Computed values

## NbW (I41/amd), under biaxial strain of -1% in the (110) plane
SevenNet-l3i5 (machine-learned potential) results
volume: 16.9 Å^3/atom

## InAl2P3 (I-4m2)
PET-OMat-S+D3(BJ) (machine-learned potential) results
volume: 21.8 Å^3/atom

## Zr3Ni2Si3 (Cmcm)
DFT-PBE results
volume: 15.7 Å^3/atom

## Mg2CdPCl3 (P4/mmm)
PET-OMAD-S (machine-learned potential) results
volume: 20.9 Å^3/atom

## M'-LuTaO4
PET-OMat-S+D3(BJ) (machine-learned potential) results
volume: 11.8 Å^3/atom
expt.: volume = 11.92 Å³/atom (diffraction)

## fluorite CdF2 (Fm-3m)
DFT-PBEsol results
volume: 13.1 Å^3/atom
expt.: volume = 13.03 Å³/atom (diffraction)

## GeBiSbSe4 (I-4m2)
DFT-PBE results
volume: 27.3 Å^3/atom

## KAlSTe (Pmm2), at 3 GPa
DFT-r2SCAN results
volume: 29.8 Å^3/atom